{"formula": "Sr2PdAuIn4", "sg": "Amm2", "xc": "HSE06 hybrid DFT", "computed band gap [eV]": 0.00}
{"formula": "Ge13SiC2", "sg": "Cm", "case": "-2% uniaxial strain along [001]", "xc": "GFN1-xTB (tight binding)", "computed band gap [eV]": 0.00}
{"formula": "intermetallic LiVPtHg", "sg": "F-43m, #216", "xc": "PET-OMat-S+D3(BJ) (machine-learned potential)", "formation enthalpy [eV/atom]": -0.14}
{"formula": "Cs2Rb2KCuP2", "sg": "R-3m, #166", "xc": "r2SCAN meta-GGA", "hole effective mass (harmonic mean over directions) [m_0]": 1.596}
{"formula": "intermetallic HfMnCoPt", "sg": "Pmmm, #47", "case": "+1% equibiaxial strain in (001), other strain components zero", "xc": "r2SCAN meta-GGA", "net magnetic moment μ [μB per atom]": 1.01}
{"formula": "RbSeO2F", "sg": "P21/m", "xc": "SOGGA11", "remark": "doubtful", "hole effective mass (harmonic mean over directions) [m_0]": 4.656}
{"formula": "CuGaTi2O6", "sg": "R3", "xc": "DFT (PBEsol)", "formation enthalpy [eV/atom]": -2.38}
{"formula": "TaS2", "sg": "R-3m", "case": "at 2 GPa", "xc": "DFT-LDA", "DOS within ~0.2 eV of E_F [states/eV per atom]": 0.459, "mean carrier speed at the Fermi energy [10⁵ m/s]": 5.659}
{"formula": "yttrium iridium boride YIr2B2", "sg": "Fddd, #70", "xc": "v2-sregTM", "DOS within ~0.2 eV of E_F [states/eV per atom]": 0.465}
{"formula": "titanium platinum nickel silicide Ti3Pt2NiSi3", "sg": "Cm, #8", "xc": "DFT-LDA", "remark": "doubtful: it includes the strain energy of another functional's geometry", "total-energy difference E − E(ordered Imm2) [meV atom⁻¹]": 2.123}
{"formula": "indium gallium aluminum selenide InGaAl4Se6", "sg": "Cm, #8", "case": "+3.38% shear deformation between [010] and [001]", "xc": "rev-vdW-DF2", "effective mass of electrons [m_0]": 0.26}
{"formula": "hafnium tantalum vanadium oxide HfTa2VO8", "sg": "C222, #21", "case": "at 9 GPa", "xc": "HSE06 hybrid DFT", "computed band gap [eV]": 0.00}
{"formula": "ReO3", "sg": "P6/mmm", "case": "on the lattice of WO3", "xc": "DFT (PBEsol)", "wavenumber of the lowest-lying optical phonon at the Brillouin zone centre (negative if imaginary) [cm⁻¹]": 68.94}
{"formula": "intermetallic Rh3CuAl4", "sg": "P4/mmm, #123", "xc": "HSE06 hybrid DFT", "wavenumber of the lowest-lying optical phonon at the Brillouin zone centre (negative if imaginary) [cm⁻¹]": 93.01}
{"formula": "hafnium chromium silicide Hf2CrSi6", "sg": "C222, #21", "xc": "DFT-LDA", "remark": "doubtful: it includes the strain energy of another functional's geometry", "formation enthalpy [eV/atom]": -0.45}
{"formula": "intermetallic Sr3Al", "sg": "P4/mmm, #123", "xc": "r2SCAN meta-GGA", "mean atomic volume [Å^3/atom]": 43.1}
{"formula": "YInOTe2", "sg": "P4/nmm, #129", "xc": "r2SCAN meta-GGA", "mean atomic volume [Å^3/atom]": 26.5}
{"formula": "intermetallic ScPt2Ga", "sg": "Cmcm, #63", "xc": "mBEEF", "remark": "doubtful: it includes the strain energy of another functional's geometry", "formation enthalpy [eV/atom]": -1.15}
{"formula": "Zn2AsN3", "sg": "Cmc21", "xc": "r2SCAN meta-GGA", "hole effective mass (harmonic mean over directions) [m_0]": 0.931}
{"formula": "β-indium monoselenide", "sg": "P6_3/mmc, #194", "xc": "GW (G0W0 from HSE06)", "computed E_g (direct) [eV]": 1.552, "measured": "band gap = 1.27 eV (300 K, optical absorption)"}
{"formula": "SnVS2Se2", "sg": "P-3m1, #164", "xc": "HSE06 hybrid DFT", "remark": "doubtful: it includes the strain energy of another functional's geometry", "formation enthalpy [eV/atom]": -0.60}
{"formula": "Cs2SnBr4I2", "sg": "I4/mmm, #139", "xc": "BEEF-vdW", "wavenumber of the lowest-lying optical phonon at the Brillouin zone centre (negative if imaginary) [cm⁻¹]": 16.00}
{"formula": "strontium tin hydride Sr2SnH8", "sg": "C2/m, #12", "case": "+2% equibiaxial strain in (001), other strain components zero", "xc": "PET-OMAD-S (machine-learned potential)", "strain energy per atom [meV atom⁻¹]": 2.450, "avg. in-plane stress (+ = tension) [GPa]": 1.307}
{"formula": "MgAsP", "sg": "C222, #21", "case": "+2.25% shear deformation between [001] and [010]", "xc": "r2SCAN+rVV10", "E_onset (α = 10 μm⁻¹) [eV]": 2.327, "reflectance R at λ = 589 nm [%]": 33.99, "refractive index n (λ = 589 nm)": 3.786, "extinction coefficient at 589 nm": 0.193, "refractive index n (λ = 193 nm)": 1.569, "extinction coefficient at 193 nm": 2.555}
{"formula": "intermetallic Ti3Nb3Pt2", "sg": "Pmm2, #25", "xc": "PET-OMat-S (machine-learned potential)", "bulk modulus B [GPa]": 176}
{"formula": "CdSn2Se2Te", "sg": "Cmc2_1, #36", "case": "with the lattice vectors of PbSn2Se2Te", "xc": "BEEF-vdW", "DOS within ~0.4 eV of E_F [states/eV per atom]": 0.215}
{"formula": "Mo2CrTaN4", "sg": "P-3m1", "xc": "r2SCAN+rVV10", "formation enthalpy [eV/atom]": -0.70}
{"formula": "MoWSi4", "sg": "P4/nmm", "case": "-1% biaxial strain in the (001) plane", "xc": "r2SCAN+rVV10", "DOS within ~0.4 eV of E_F [states/eV per atom]": 0.087}
{"formula": "ZnAlAsSe", "sg": "R3m, #160", "xc": "HSE06 hybrid DFT", "computed band gap [eV]": 2.44}
{"formula": "intermetallic Nb3Pt2", "sg": "I4/mmm, #139", "xc": "r2SCAN meta-GGA", "DOS within ~0.2 eV of E_F [states/eV per atom]": 0.735}
{"formula": "intermetallic Y2TiIr3", "sg": "P4/mmm, #123", "xc": "r2SCAN meta-GGA", "elastic constant C33 [GPa]": 292.2, "elastic constant C44 [GPa]": 59.70, "ν_VRH": 0.325, "longitudinal acoustic velocity (polycrystalline average) [km/s]": 4.519, "isotropic aggregate V_S [km/s]": 2.302, "elastic Debye temperature θ_D [K]": 292.1}
{"formula": "intermetallic Cu4Al3", "sg": "R3, #146", "xc": "HSE06 hybrid DFT", "computed band gap [eV]": 0.00, "measured": "Cu4Al3 (monoclinic): band gap = 0 eV (metallic, no gap)"}